{"formula": "Lu3GeSe2", "sg": "Immm", "xc": "r2SCAN+rVV10", "enthalpy of formation [eV per atom]": -1.7}
{"formula": "Al5SiZn", "sg": "R3m", "xc": "r2SCAN", "enthalpy of formation [eV per atom]": 0.1}
{"formula": "Cu2Se", "sg": "P21/c", "xc": "r2SCAN+rVV10", "enthalpy of formation [eV per atom]": -0.1, "experiment": "formation enthalpy = -59.31 kJ/mol (powder, 298.15 K, calorimetry)"}
{"formula": "Y3Cu3O8", "sg": "P21", "xc": "r2SCAN", "enthalpy of formation [eV per atom]": -2.4}